r2SCAN gives the (10-14) surface of calcite CaCO3 (space group R-3c) an ionization energy of 6.18 eV. an optimally tuned hybrid (PBE-based) gives LiTlAgInSe4 (space group I-4, No. 82) an optimally tuned α_SR of 29.7 % and a Wannier spread Ω of the orbital used for tuning of 2.42 Å². r²SCAN+rVV10 gives RbH2S3 (space group C2, No. 5) a mass per unit volume of 2.15 g/cm3, an energy above the convex hull of competing phases of 86 meV per atom and a cohesive energy of the solid of 2.89 eV per atom. r²SCAN+rVV10 predicts that SbSe2 (space group C2/m, No. 12) has an atomic volume of 29.5 Å^3/atom. r2SCAN predicts that Ti2Pt3AlGe3 (space group P3m1) has an atomic volume of 17.5 Å^3/atom. r2SCAN gives VCu7P4 (space group P-43m, No. 215) a mass per unit volume of 6.30 g/cm3, an energy above the convex hull of competing phases of 9 meV per atom, a cohesive energy of the solid of 4.03 eV per atom and a D(E_F) of 0.16 per eV per atom. r2SCAN predicts that a neutral oxygen vacancy defect in Y3BiO7 (space group P-1, No. 2) (under oxygen-rich conditions) has a ΔE_f of 1.72 eV. the study of a defect (r²SCAN, against HSE06's band edges) predicts that an aluminum-for-hafnium substitution in HfTa2ON4 (space group Cmcm, No. 63) has a defect formation energy for a midgap Fermi level, minimized over the allowed atomic chemical potentials of 2.35 eV. r²SCAN+U gives the (213) face of cadmium pyrovanadate (Cd2V2O7) (space group I41md, No. 109) (remark: may be polar) a γ_surf of 0.96 J m⁻². r2SCAN gives Mn4Co4Ni4GeSi3 (space group Cmmm) an E_f of -0.43 eV per atom. r2SCAN predicts that the (100) surface of Fe11B3 (space group Fm-3m) has a γ_surf of 2.56 J m⁻². r2SCAN predicts that Ca3Bi2Sc3S4(01-13) surface (space group P-3m1, No. 164) has a WF of 2.84 eV. r2SCAN gives Hf2TiO6 (space group P21/c) an electron self-trapping energy of 0.83 eV, an electron polaron level below the CBM of 1.65 eV and a small electron polaron binding energy on a metal or metalloid site of 0.83 eV. a hybrid's calculation of manganese's light (HSE06 ΔSCF on r²SCAN+U's structure, scaled to measurement) gives ZnBeSc(PO4)F4 (space group I-4m2, No. 119) a luminescence energy of divalent manganese of 2.53 eV. r2SCAN gives Sr4TiO6 (space group I4/mmm) a total magnetic moment per atom of 0.00 Bohr magnetons per atom. r2SCAN predicts that the (131) surface of SmAu4Si2 (space group Cmmm) has a WF of 4.61 eV. r2SCAN gives HfGe (space group P63/mmc, No. 194) a mass per unit volume of 10.29 g/cm3, an energy above the convex hull of competing phases of 51 meV per atom, a cohesive energy of the solid of 5.76 eV per atom and a D(E_F) of 0.25 per eV per atom. r²SCAN+rVV10 gives Ga2Al2GeSb2Te (space group C2, No. 5) an atomic volume of 27.6 Å^3/atom. r²SCAN+rVV10 predicts that CsPaS3 (space group Pm-3m, No. 221) has an E_f of -1.85 eV per atom. r²SCAN+rVV10 gives KNaSbAsF10 (space group P-1, No. 2) a mass per unit volume of 3.47 g/cm3, an energy above the convex hull of competing phases of 30 meV per atom and a cohesive energy of the solid of 3.87 eV per atom. a learned potential, harmonic, on a structure that the potential relaxed and DFT didn't predicts that CaHf3N4 (space group Cmmm) has a frequency of the softest zone-centre optic mode with a machine-learning interatomic potential (negative when imaginary) of 119 cm^-1, a maximum phonon frequency at Γ from a machine-learned interatomic potential (no NAC) of 629 cm^-1, a lowest phonon frequency at cell-doubling wavevectors from a machine-learning potential (negative if imaginary) of 92 cm^-1, an imaginary soft-mode frequency from an ML potential (most negative value, 0 if none) of 0 cm^-1, an upper limit of the phonon spectrum predicted by an ML potential of 629 cm^-1 and an average phonon frequency from a machine-learning interatomic potential of 341 cm^-1. r2SCAN gives Sr8Al12SnO24(110) surface (space group Pm-3m, No. 221) (remark: may be polar) a γ_surf of 1.08 J m⁻². r2SCAN predicts that BiTa3O9 (space group P-3m1) has a total magnetic moment per atom of 0.00 Bohr magnetons per atom. r2SCAN gives PtAlSi (space group P42/mmc, No. 131) an E_f of -0.80 eV per atom.